Computed values

At the r2SCAN level, GeSi2 (I4_1/amd) (-1% uniaxial deformation along [100]) shows a c lattice constant of 16.55 Å, a theoretical density of 3.436 g cm⁻³, an average distance from each atom to its closest neighbor of 2.366 Å, a shortest center-to-vertex distance in the Si coordination polyhedron of 2.351 Å, a maximum distance from Si to its first-shell neighbors of 2.396 Å and an average lateral strain of 0.189 %.
According to HISS, the strontium calcium fluoride SrCa2F6 (P-31m) (ε_biax = +1.6% in the (0001) plane) has a lowest Γ-point phonon frequency excluding acoustic modes (imaginary reported as negative) of 77.00 cm-1.
According to HSE12s, C40 tantalum digermanide (at 20 GPa) has a calculated VBM–CBM gap of 0.00 eV. In experiments on TaGe2 (C40, P6222) at ambient pressure, the band gap is 0 eV (a metal, no gap).
According to r2SCAN, CsSnGaF6 (P1) (-3.6% uniaxial strain along [001]) (remark: doubtful) has a lowest Γ-point phonon frequency excluding acoustic modes (imaginary reported as negative) of 28.16 cm-1.
According to PBEsol, the zirconium aluminum oxide Zr6AlO (R-3) has a lowest Γ-point phonon frequency excluding acoustic modes (imaginary reported as negative) of 76.40 cm-1, an e-ph resistivity at 300 K (I ∥ ab) of 128.7 μΩ cm, a ρph(300 K) along c of 91.41 μΩ cm, a λe-ph of 0.657 and an electron MFP at 300 K of 1.694 nm.
According to LDA, hafnium silicate (HfSiO4) (I4_1/amd) has a cell volume per atom of 10.5 A^3/atom. In experiments on it, the volume is 10.73 Å³/atom (diffraction).
At the TPSS level, Li2SnSSe2 (Imm2) shows a hole conductivity effective mass (directional harmonic mean) of 0.929 m0.
According to r2SCAN, ScSbO4 (Cmmm) (-1.6% uniaxial deformation along [010]) has an E(ε) − E(0) of 3.268 meV atom⁻¹ and a uniaxial tensile stress (negative in compression) of -5.199 GPa.